compound  space group  system  method  result  measured
Ta2CSb  P63/mmc  -  SevenNet-0 (machine-learned potential)  volume 16.0 Å³ per atom  -
GaScAl3N5  P1  -  HSE06  mean distance from Sc to its 4 nearest neighbours 2.074 Å  -
LaPtSn2Si  I4mm  -  PBEsol  density 8.877 g/cm³; mean distance to the nearest neighbour 2.665 Å; lattice constant a 4.654 Å; lattice constant c 10.36 Å; mean distance from the La site to its 17 nearest neighbours 3.505 Å  -
SrCaTi2SnO8  Cm  -  HSE06  lowest optical phonon at the zone centre (negative if imaginary) 37.52 cm⁻¹  -
MoWFe6Si4  I4/mmm  -  MS-B86bl  volume 11.1 Å³ per atom  -
fluorite-type PtGa2  -  uniaxial [001] strain of +2%, laterally clamped  TPSS  density of states within about 0.2 eV of the Fermi level 0.404 states/eV per atom; mean Fermi velocity 10.05 10⁵ m/s; energy relative to the unstrained cell 2.708 meV/atom; uniaxial stress, positive in tension 2.647 GPa  -
Sc2InAlN4  Cmmm  -  PBEsol  lowest optical phonon at the zone centre (negative if imaginary) 136.7 cm⁻¹  -
Cs2OsO2F4  C2/m  -  r2SCAN  volume 18.8 Å³ per atom  -
SiSn  Pnnm  -  PET-OMat-S (machine-learned potential)  volume 27.8 Å³ per atom  -
AgTi4  I4/mmm  +3% shear, axes [100] and [001]  HSE06  density of states within about 0.2 eV of the Fermi level 0.858 states/eV per atom; energy relative to the unstrained cell 4.531 meV/atom; shear stress 2.748 GPa  -
4Hb-TaS2  P63/mmc  +1% biaxial strain in the (0001) plane, other dimensions held  HSEsol  calculated band gap 0.00 eV  -
GaInNAs  Pmn21  -  LDA  density of states within about 0.2 eV of the Fermi level 0.024 states/eV per atom  -
AlAu  P-3m1  superlattice period 4 + 4  MS2  calculated band gap 0.00 eV  AlAu (monoclinic B31, P21/m): band gap 0 eV (metallic, no gap)
chalcostibite CuSbS2  Pnma  -1% uniaxial strain along [001]  PET-OMat-S (machine-learned potential)  volume 21.1 Å³ per atom  unstrained CuSbS2 (Pnma): volume 20.70 Å³/atom (diffraction)
GaBiO4  Cmmm  +2.25% shear, axes [100] and [001]  HSE06  calculated smallest direct gap 1.096 eV; energy relative to the unstrained cell 1.243 meV/atom; shear stress 1.519 GPa  -
MgSiO3 post-perovskite  Cmcm  -  r2SCAN+D3(BJ)-ATM  volume 8.1 Å³ per atom  MgSiO3 (Pbca): volume 10.42 Å³/atom (diffraction)
Cu2SnS3  Imm2  under an applied pressure of 12 GPa  PBEsol  density of states within about 0.2 eV of the Fermi level 0.029 states/eV per atom  -
In3VSe4  I-43m  -  PBEsol  volume 26.5 Å³ per atom  -
ReNbB2  Amm2  -  PBEsol  volume 10.4 Å³ per atom  -
InGa3P3As  R3m  -1.5% (0001) biaxial strain, out-of-plane dimension fixed  GW (G0W0 from HSE06)  calculated smallest direct gap 1.548 eV  -
Sc6AlN7  Immm  +1.6% (001) biaxial strain  HSE06  longest distance from N to its first shell of neighbours 2.268 Å; strain normal to the (001) plane -0.636 %  -
Ta3Si  Pm-3m  -  RPA@r2SCAN  formation energy -0.16 eV per atom  Ta3Si (P42/n): formation enthalpy -154 kJ/mol (298 K)
Sn8SSe3Te4  R-3m  -  r2SCAN  lowest optical phonon at the zone centre (negative if imaginary) -77.81 cm⁻¹  -
SrCaBi2O6  R3  -1.5% biaxial strain in the (10-10) plane  PET-MAD-S 1.6 (machine-learned potential)  volume 14.9 Å³ per atom  -